Computed values

Task: estimate the rVV10 result for a two-dimensional structure of orthorhombic GeS (4 layers).
Answer: conduction band minimum below the vacuum level 3.6 eV
When GeS (Pnma) is measured, the electron affinity is 4.11 eV (photoemission ionisation energy minus band gap).

Task: estimate the HSE06 result for a two-dimensional structure of HfSnZr2O8.
Answer: conduction band minimum below the vacuum level 4.7 eV

Q: What does r2SCAN+rVV10 give for a two-dimensional structure of SiS2 (P2_1/c) (3 layers)?
A: The conduction band minimum below the vacuum level is 3.2 eV.

Q: What does SCAN give for B-Ta2O5 (001) (13.4 Å film)?
A: The conduction band minimum below the vacuum level is 5.6 eV.
Experiment gives Ta2O5 (phase not stated) an electron affinity of 3.3 eV.

Q: What does PBEsol give for a two-dimensional structure of W2MoTe3Se3 (remark: doubtful)?
A: The conduction band minimum below the vacuum level is 3.7 eV.

Task: estimate the PBE0@PBE result for CaO (110) (3.4 Å film).
Answer: conduction band minimum below the vacuum level 1.0 eV
Experiment gives CaO (Fm-3m) an electron affinity of 1 eV.

Q: What does PBEsol give for ordered Mg0.8Zn0.2O (110) (I4/m) (18.9 Å film)?
A: The conduction band minimum below the vacuum level is 2.3 eV.

Q: What does HSE06 give for Cu3BrI2 (100) (Imm2) (6.3 Å film)?
A: The conduction band minimum below the vacuum level is 3.8 eV.

Task: estimate the HSE06@PBE result for baddeleyite-type TaNO (001) (5.1 Å film).
Answer: conduction band minimum below the vacuum level 4.1 eV

Q: What does r2SCAN give for Cs2SnI6 (111) (Fm-3m) (6.7 Å film)?
A: The conduction band minimum below the vacuum level is 5.0 eV.

Task: estimate the HSE06@PBE result for Li3AlGa2S3Se3 (010) (Cm) (16.5 Å film).
Answer: conduction band minimum below the vacuum level 4.0 eV

Task: estimate the PBE+D3(BJ) result for a two-dimensional structure of BiSbSTe2 (R3m) (2 layers) (remark: doubtful).
Answer: conduction band minimum below the vacuum level 4.0 eV